Computed values

As measured, unstrained MnTe (Fm-3m) has a volume of 26.73 Å³/atom (diffraction). With PBEsol, we obtain for MnTe [P6$_3$/mmc, No. 194] (-2% uniaxial strain parallel to [11-20]) (remark: not the ground state; doubtful) an average volume per atom of 20.6 Å³ per atom.